Band gap, by material and method

CsK2Sb (Fm-3m): calculated: GW (G₀W₀@r2SCAN) 2.23 eV; hybrid DFT (HSE06) 1.62 eV; DFT-LDA 0.78 eV | expt.: 1.0 eV (cubic, AlCu2Mn type, p-type)
Ti4MnBi2 (I4/mcm): calculated: hybrid DFT (HSE06) 0.00 eV; DFT (PBEsol) 0.00 eV; DFT (r2SCAN) 0.00 eV | expt.: 0 eV (a metal, no gap)
OI-TiO2 (Pbca): calculated: hybrid DFT (HSE06) 3.80 eV; DFT (r2SCAN) 2.61 eV | expt.: 3.0 eV (brookite); 3.1 eV (brookite); 3.2 eV (brookite, approximate); 3.3 eV (brookite, approximate value)
Re7B3 (P63mc): calculated: DFT (r2SCAN) 0.00 eV; DFT (PBE) 0.00 eV; DFT (PBEsol) 0.00 eV | expt.: 0 eV (a metal, no gap)
Ca3Ir4Ge4 (I-43m): calculated: DFT (r2SCAN) 0.00 eV; r2SCAN+rVV10 0.00 eV; DFT (PBEsol) 0.00 eV | expt.: 0 eV (metallic, no gap)
LaRuPO (P4/nmm): calculated: DFT (PBE) 0.00 eV; hybrid DFT (HSE06) 0.00 eV; DFT (r2SCAN) 0.00 eV | expt.: 0 eV (ZrCuSiAs type, a metal, no gap)
BaTi4O9 (Pmmn): calculated: GW (G₀W₀@PBE) 4.58 eV; DFT (PBEsol) 2.82 eV; GW (G₀W₀@r2SCAN) 4.67 eV | expt.: 3.7 eV
Se (P3121): calculated: DFT-LDA 0.34 eV; mBJ 0.79 eV; hybrid DFT (HSE06) 1.07 eV | expt.: 1.8 eV (grey (trigonal)); 1.79 eV
BaZn(BO3)F (P-6): calculated: DFT-LDA 3.88 eV; DFT (r2SCAN) 4.25 eV; DFT (PBEsol) 3.72 eV | expt.: 5.56 eV (optical gap, UV cut-off)
CeNi5 (P6/mmm): calculated: DFT (r2SCAN) 0.00 eV; DFT (PBE) 0.00 eV | expt.: 0 eV (a metal, no gap)
AlB2-type MnB2 (P6/mmm): calculated: DFT (r2SCAN) 0.00 eV; PBEsol+DMFT 0.00 eV; DFT (PBEsol) 0.00 eV | expt.: 0 eV (a metal, no gap)
V3O5 (P2/c): calculated: r2SCAN+U+rVV10 0.54 eV; r2SCAN+U 0.56 eV; hybrid DFT (HSE06) 1.92 eV | expt.: 0.62 eV (optical gap, monoclinic, low-temperature, below the 430 K transition, optical data)